First-principles data

HSE06 gives TiVO<sub>4</sub> (space group I-4m2) a calculated E<sub>gap</sub> of 0.00 eV. In the lab, Co (P63/mmc) shows a saturation moment per atom of 1.72 μB (single crystal, Magnetization curves down to 2.4 K). LDA predicts that Co (space group I4/mmm) has a magnetization M of 1.64 μ_B/atom. RPBE predicts that WHfO<sub>4</sub> (space group Cmmm) (remark: doubtful: it includes the strain energy of another functional's geometry) has an E<sub>f</sub> of -2.27 eV/atom. PBE predicts that RuCoNiSi<sub>6</sub> (space group Imm2) has a mean atomic volume of 13.7 Å^3/atom.